crystal & space group & case & theory & volume per atom [Å3/atom] & observed \\
\hline
Li3Co3TeO8 & C2/m & - & PBE+U & 10.5 & - \\
Sb$_2$S$_3$ & #12 & under biaxial strain of -3% in the (001) plane & MACE-MPA-0+D3(BJ) (machine-learned potential) & 23.6 & unstrained Sb2S3 (Pnma): volume 24.16 Å³/atom (diffraction) \\
MoNbSe$_2$Te$_2$ & #187 & - & optB88-vdW & 24.9 & - \\
MnP-type IrSi & - & - & DFT-PBE & 14.4 & volume 13.99 Å³/atom (diffraction) \\